DFT results

| Compound | Symmetry | Case | Theory | Remark | Result | observed |
|---|---|---|---|---|---|---|
| CrAg8 | I4/mmm | - | r²SCAN | without LO-TO splitting | maximum zone-center phonon frequency (no LO-TO splitting) 176 cm⁻¹ | - |
| BaSr2Si6 | R-3 | - | PBEsol | - | formation energy per atom -0.42 eV/atom | - |
| LaZrNbO6 | P312 | - | PBEsol | without LO-TO splitting | maximum zone-center phonon frequency (no LO-TO splitting) 708 cm⁻¹ | - |
| CsK2RbAu2P2 | Pm | (001)-plane biaxial strain: -2% | HSE06 | - | calculated VBM–CBM gap 1.46 eV | - |
| CsRbH2Br4 | I422 | - | r²SCAN | doubtful | m_h* (harmonic average over directions) 1.228 m0 | - |
| GeSi7 | P3m1 | (10-10)-plane biaxial strain: -1% | HSE06 | - | calculated lowest direct bandgap 1.469 eV | - |
| Ca3N2 | C2/m | - | PET-MAD-S 1.6 (machine-learned potential) | - | lowest zone-center optical phonon frequency (negative if imaginary) 81.30 cm⁻¹ | - |
| LaScGa2 | P4/mmm | - | PET-MAD-S 1.6 (machine-learned potential) | - | formation energy per atom -0.63 eV/atom | - |
| PtAs2 | Pa-3 | - | PET-OMAD-S (machine-learned potential) | - | V/N 17.9 Å3/atom | volume 17.70 Å³/atom (diffraction) |
| Ca6Mg2N | Fm-3m | - | LDA | - | bulk modulus B_0 31 GPa | - |
| SrZrP2O8 | C2/m | - | MACE-MPA-0 (machine-learned potential) | - | formation energy per atom -2.99 eV/atom | - |
| L12 AuNi3 | - | at the lattice parameters of AuCu3 | LDA | - | net spin moment 0.37 Bohr magnetons per atom | unstrained Ni0.75Au0.25 (alloy, Fm-3m): saturation moment per atom 0.32 μB (quenched solid solution, from saturation magnetisation extrapolated to 0 K) |